formula & space group & system & method & remark & calculated smallest direct gap [eV] & experiment \\
\hline
Ge11Si & Cm & - & optB86b-vdW & doubtful: the gap is so narrow that the bands may be crossed or inverted & 0.076 & - \\
SnGeTe2 & Cm & - & GW (G₀W₀@PBE) & - & 0.378 & - \\
GeS & - & sheet & DFT-PBE & - & 1.886 & - \\
Al1 Ga2 P3 & P3m1 & +2% axial strain along [0001] at fixed cross-section & PBE0@PBE & - & 3.363 & - \\
α-LiAlO2 & - & uniaxial [0001] strain of -1% & HSE06@PBE & - & 8.186 & - \\
Ge1 O6 Sn1 Zn2 & R3 & biaxial ε∥ = +3%, (10-10) plane & DFT-PBE & - & 0.799 & - \\
Ge2 N2 O1 & Imm2 & uniaxial [010] strain of -1.5% & DFT-PBE & - & 2.965 & - \\
Al2 Ga1 N4 Y1 & P-42m & uniaxial [001] strain of -0.5% & DFT (LDA) & - & 2.592 & - \\
In1 O4 Ta1 & Cmmm & biaxial ε∥ = -2%, (100) plane & DFT-PBE & - & 2.391 & - \\
Ge5 Si1 & P3m1 & - & LAK & - & 0.711 & - \\
In1 N4 Sc2 Y1 & I-4m2 & uniaxial [110] strain of -1% & DFT (LDA) & - & 0.555 & - \\
YGaAl2O6 & R32 & - & rVV10 & - & 2.756 & - \\
cubic Ag2O & Pn-3m & - & DFT-PBE & doubtful: the gap is so narrow that the bands may be crossed or inverted & 0.054 & band gap 1.2 eV (approximate value) \\
ordered Hf0.5Zr0.5O2 & Cmmm & (001)-plane biaxial strain: +1.5%, cell clamped out of plane & GW (G₀W₀@PBE) & - & 5.016 & - \\
O2 Ti1 & Fd-3m & - & DFT (r2SCAN) & - & 3.831 & O2 Ti1 (anatase, I41/amd): smallest direct gap 3.98 eV (experiment quoted from earlier work) \\
RbKCl2 & P4/mmm & +0.5% uniaxial strain along [100] & GW (G₀W₀@PBE) & - & 7.661 & - \\